AlInN₂ (P4/mmm) was studied in PET-MAD-S 1.6+D3(BJ) (machine-learned potential), where its volume equals 10.5 Å³ per atom. Rb2S (Fm-3m) (on the lattice of K2S) was studied in LDA, where its shear modulus (Hill average) equals 5.29 GPa, its Young's modulus (Hill average) equals 15.21 GPa, its elastic constant C11 equals 52.21 GPa, its elastic constant C12 equals 33.54 GPa and its elastic constant C44 equals 3.55 GPa. BiInS₂ (P3m1) was studied in PBEsol, where its calculated smallest direct gap equals 1.649 eV. Within PET-MAD-S 1.6 (machine-learned potential), HgZnSeTe (R3m) ((101̄0) biaxial strain, ε = -1.5%) is found to have an energy relative to the unstrained cell of 3.102 meV/atom and a mean in-plane stress, positive in tension of -1.139 GPa. InTeI (P2₁/c) was studied in r2SCAN+D3(BJ), where its volume equals 36.5 Å³ per atom. When it is measured, the volume is 38.96 Å³/atom (diffraction). ZnMgGe₂O₆ (R3) was studied in PBEsol, where its lowest optical phonon at the zone centre (negative if imaginary) equals 130.6 cm⁻¹. Within PBEsol, SmMn2Si2 (I4/mmm) (-2% biaxial strain in the (001) plane) is found to have a strain normal to the (001) plane of 1.893 %. NbTaLi₂O₆ (R3̄) was studied in PBEsol, where its formation energy equals -2.72 eV per atom. rock-salt ScBi (Fm-3m) (+0.5% uniaxial strain along [111]) was studied in PET-MAD-S 1.6 (machine-learned potential), where its lowest optical phonon at the zone centre (negative if imaginary) equals 179.2 cm⁻¹. K6TaNbS16 (C2) was studied in PBE, where its volume equals 27.5 Å³ per atom. B2 PtHf was studied in RPBE, where its calculated band gap equals 0.00 eV. Within LDA, a 2D form of VS₂ (uniaxially strained by +1.5% along a shortest lattice vector) is found to have a magnetic moment of 0.08 μB per atom. Co₂CdMgO₄ (R3m) was studied in PBEsol, where its volume equals 12.3 Å³ per atom. Within PBEsol, orthorhombic CaCl2 (Pnnm) (+2% biaxial strain in the (100) plane, other dimensions held) is found to have a calculated smallest direct gap of 5.279 eV. Measurements on unstrained CaCl2 (Pnnm) find a band gap of 10.5 eV (single crystal, XPS and quantum yield). Within PBE, FeAs (P6₃/mmc) (remark: not the ground state) is found to have a density of 7.681 g/cm³, a mean distance to the nearest neighbour of 2.438 Å, a lattice constant a of 3.653 Å, a lattice constant c of 4.893 Å and a mean distance from the Fe site to its 8 nearest neighbours of 2.440 Å. In the lab, FeAs (orthorhombic, Pnma) shows a density of 7.85 g/cm³. MgCNi₃ (Pm3̄m) was studied in LAK, where its density of states within about 0.2 eV of the Fermi level equals 0.876 states/eV per atom.